DFT results

## (100) orthorhombic ordered Hf0.5Ti0.5O2 surface (#31), 7.8 Å thick layer
PBE results
ionization potential: 7.5 eV

## (100) monoclinic GaAlO3 surface, 11.8 Å thick layer
PBE results
ionization potential: 6.8 eV

## (010) orthorhombic In3PSb2 surface (#44), 13.4 Å thick layer
PBEsol results
ionization potential: 4.6 eV

## (010) monoclinic ordered Na0.5Li0.5YSe2 surface (#12), 6.1 Å thick layer
HSE06@PBE results
ionization potential: 5.0 eV

## zinc-blende GaAs (F-43m), (110) surface, 8.0 Å film
revTPSS results
ionization potential: 5.0 eV
observed: ionisation energy 5.47 eV ((110) face)

## BaH2 (Pnma), (010) surface, 8.2 Å film
optB88-vdW results
ionization potential: 3.9 eV

## (110) NaCl-type SrSe surface, 15.4 Å thick layer
LDA results
ionization potential: 4.3 eV

## (001) rock-salt CaSe surface (#225), 11.9 Å thick layer
BLYP results
ionization potential: 4.6 eV

## h-ScN (P63/mmc), (11-20) surface, 5.5 Å film
LDA results
ionization potential: 3.2 eV

## (111) fluorite CdF2 surface, 15.9 Å thick layer
PBE results
ionization potential: 8.3 eV
observed: CdF2 (Fm-3m): ionisation energy 11.7 eV (photoemission threshold, UPS)

## HfSSe, 2D slab
WC results
remark: doubtful
ionization potential: 5.5 eV

## (001) rock-salt PbS surface, 11.7 Å thick layer
LDA results
ionization potential: 4.6 eV
observed: PbS (Fm-3m): ionisation energy 5 eV (photoemission threshold)

## CuInPI (R3m), (11-20) surface, 18.6 Å film
PBE results
ionization potential: 4.9 eV

## (11-20) rhombohedral ordered Mg0.5Zn0.5O surface (#160), 6.5 Å thick layer
HSE03 results
ionization potential: 6.4 eV

## (001) orthorhombic AlSc2N3 surface (#71), 18.3 Å thick layer
WC results
ionization potential: 3.3 eV

## (11-20) trigonal ordered Ga0.5Al0.5P surface (#156), 5.8 Å thick layer
PBE results
ionization potential: 5.7 eV

## W2S3Se (Cm), sheet, 2 layers
PBE results
remark: doubtful
ionization potential: 5.1 eV

## InS (P63/mmc), sheet, 1 layer
PBE+D3(BJ) results
ionization potential: 6.4 eV

## (100) orthorhombic Cd2MgS3 surface (#31), 8.2 Å thick layer
WC results
ionization potential: 6.2 eV

## rhombohedral Sb2Se2Te (#160), 2D slab, number of layers: 2
PBE+D3(BJ) results
remark: doubtful
ionization potential: 5.4 eV

## 2H-WTe2, 2D slab, number of layers: 3
optB88-vdW results
ionization potential: 4.9 eV

## BP, 2D slab
SCAN results
ionization potential: 5.3 eV

## (010) cryolite-type ScNa3Cl6 surface, 14.4 Å thick layer
PBE results
ionization potential: 7.1 eV

## herzenbergite (SnS), (010) slab, 6.0 Å thick layer
HSE06@PBE results
ionization potential: 5.5 eV
observed: SnS (Pnma): ionisation energy 4.71 eV (single crystal, 300 K, XPS)